When Pt3GeSi [Cmcm] (-2% biaxial strain in the (001) plane) is calculated with r²SCAN, the mean in-plane stress σ∥ (positive = tensile) is -3.956 GPa.
When rock-salt ZnO [Fm-3m] is calculated with PET-MAD-S 1.6 (machine-learned potential), the G_Hill is 75.55 GPa, the E_Hill is 198.6 GPa, the elastic constant C11 is 248.9 GPa, the elastic constant C12 is 142.6 GPa, the elastic constant C44 is 95.59 GPa and the isotropic Poisson ratio (VRH) is 0.314. When ZnO (P63mc) is measured, the shear modulus is 47 GPa and the Poisson's ratio is 0.345 (isotropic average of measured elastic constants). When ZnO (wurtzite, P63mc) is measured, the Young's modulus is 124 GPa.
We ran GGA-PBEsol on 6H-SiC [P63mc] and found that its lattice parameter along the a axis is 3.079 angstrom, its unit cell dimension c is 15.11 angstrom, its density is 3.221 g/cm3, its average nearest-neighbor distance is 1.885 angstrom, its shortest center-to-vertex distance in the Si coordination polyhedron is 1.884 angstrom and its longest Si–X distance (X = first-shell neighbor) is 1.894 angstrom. As measured, SiC (P63mc) has a = 3.073, c = 15.08 Å (α, hexagonal) and a density of 3.21 g/cm³ (6H, calculated from cell, X-ray).
We ran PBE+D3(BJ) on monoclinic SbB7N8 [Cm] (under uniaxial strain of -0.75% in the [010] direction) (remark: doubtful: the k-mesh, or the interpolation on it, may be too coarse) and found that its mean transverse strain ε_trans is -0.001 %.
We ran GGA-PBEsol on rhombohedral InGaZnO4 [R3m] (+1% (0001) biaxial strain) and found that its electron effective mass is 0.18 m_0. Measurements on unstrained InGaZnO4 (R-3m) find an electron mass of 0.2 m_e (Seebeck coefficient against carrier density).
When tetragonal NaBaZrBiO6 [P4/nmm] is calculated with MACE-MPA-0 (machine-learned potential), the atomic volume is 15.1 Å^3/atom.
When RbYCdN2 [Ima2] is calculated with GGA-PBEsol (remark: doubtful: the gap is so narrow that the bands may be inverted), the electron effective mass is 0.26 m_0.
We ran SevenNet-0 (machine-learned potential) on monoclinic Hf6TaNbC8 [C2/m] (-4.5% (001) biaxial strain) and found that its energy relative to the unstrained structure is 73.46 meV atom⁻¹ and its mean in-plane stress σ∥ (positive = tensile) is -22.31 GPa.
When β-Si3N4 (under uniaxial strain of +0.75% in the [0001] direction) is calculated with PET-OMat-S (machine-learned potential), the atomic volume is 10.7 Å^3/atom. In experiments on unstrained Si3N4 (P63/m), the volume is 10.40 Å³/atom (295 K, diffraction).
We ran PBE+D3(BJ) on orthorhombic WMoSe4 [Pmma] (+1% (001) biaxial strain) and found that its lattice parameter along the a axis is 12.89 angstrom, its cell length b is 3.312 angstrom, its unit cell dimension c is 5.665 angstrom, its density is 8.183 g/cm3, its average nearest-neighbor distance is 2.528 angstrom and its shortest center-to-vertex distance in the Mo coordination polyhedron is 2.530 angstrom.
We ran GGA-PBE on tetragonal CsInHf2O6 [P4/mmm] and found that its lowest Γ-point phonon frequency excluding acoustic modes (imaginary reported as negative) is -161.3 cm-1.
When monoclinic RhCu2Al6 [C2/m] is calculated with r²SCAN, the electronic density of states near the Fermi level (within about 0.2 eV) is 0.265 states/eV per atom.
When BaCdBiF [P4/nmm] is calculated with CHGNet 0.3.0 (machine-learned potential) (remark: doubtful: it relaxed to a cell whose proportions differ from the given one's by over 8%), the atomic volume is 28.6 Å^3/atom.
We ran SevenNet-l3i5 (machine-learned potential) on cubic MnCoAgSn [F-43m] (under uniaxial strain of +0.8% in the [111] direction) and found that its atomic volume is 16.1 Å^3/atom.
When SiGe [I-4m2] is calculated with GGA-PBEsol, the elastic constant C33 is 135.9 GPa and the elastic constant C44 is 67.90 GPa.
We ran vdW-DF-cx on Sn3PO4F3 [R3] and found that its heat of formation is -2.14 eV per atom.
We ran PET-OMat-S (machine-learned potential) on trigonal Cu2InGaO4 [P-3m1] (+0.8% (10-10) biaxial strain) and found that its atomic volume is 12.9 Å^3/atom.
When orthorhombic ScNbSn4 [F222] is calculated with GGA-PBEsol, the lattice parameter along the a axis is 5.534 angstrom, the cell length b is 9.404 angstrom, the unit cell dimension c is 9.772 angstrom, the density is 8.003 g/cm3, the average nearest-neighbor distance is 2.906 angstrom and the shortest center-to-vertex distance in the Sc coordination polyhedron is 2.903 angstrom.
When orthorhombic ZnIn2Se4 [Ama2] is calculated with PET-OMAD-S+D3(BJ) (machine-learned potential), the atomic volume is 25.2 Å^3/atom. When ZnIn2Se4 (I-4) is measured, the volume is 26.60 Å³/atom (diffraction).
We ran WC on a sheet of SnGeSSe (+2% uniaxial strain along the shortest lattice vector, other dimensions fixed) (remark: doubtful) and found that its electron effective mass is 0.16 m_0.
When hexagonal MnTe [P63/mmc] ((0001) plane strained biaxially by -1.5%, remaining dimensions unchanged) is calculated with GGA-PBEsol, the magnetic moment per atom is 0.00 μB/atom.
When tetragonal Hf3ZrO8 [I-42m] (under uniaxial strain of -2% in the [001] direction) is calculated with GGA-PBEsol, the energy relative to the unstrained structure is 4.928 meV atom⁻¹ and the σ (uniaxial, tension positive) is -7.038 GPa.
We ran r²SCAN on hexagonal CaCuP [P63/mmc] (-1.5% (0001) biaxial strain) and found that its energy relative to the unstrained structure is 6.040 meV atom⁻¹ and its mean in-plane stress σ∥ (positive = tensile) is -3.410 GPa.
When LiTmV2O6 [C2/c] is calculated with PBE+U, the atomic volume is 11.2 Å^3/atom.
We ran GGA-PBEsol on cubic Nb6InSn [Pm-3] (remark: doubtful: the k-mesh, or the interpolation on it, may be too coarse) and found that its electronic density of states near the Fermi level (within about 0.2 eV) is 1.549 states/eV per atom.
When orthorhombic Ni3Cu3Sn2 [Amm2] (-0.75% (001) biaxial strain) is calculated with GGA-PBEsol, the longest Sn–X distance (X = first-shell neighbor) is 2.703 angstrom and the perpendicular strain ε⊥ along the (001) normal is 0.804 %.
We ran GGA-PBE on trigonal ZnPbSeTe [P3m1] and found that its heat of formation is -0.39 eV per atom.
We ran PBE+D3(BJ) on trigonal Al4TeSe2S [P3m1] and found that its atomic volume is 25.1 Å^3/atom.
When orthorhombic CsAuO [Cmcm] is calculated with GGA-PBEsol (remark: doubtful), the reciprocal of the direction-averaged inverse hole effective mass is 0.738 m_0.
When trigonal MgZnO2 [P3m1] is calculated with GGA-PBEsol, the εs is 7.6.
When rhombohedral Li2AuZnCd4 [R3m] is calculated with GGA-PBEsol, the heat of formation is -0.19 eV per atom.
We ran MS2 on HfMo3N4 [P2/m] and found that its electronic density of states near the Fermi level (within about 0.2 eV) is 0.439 states/eV per atom.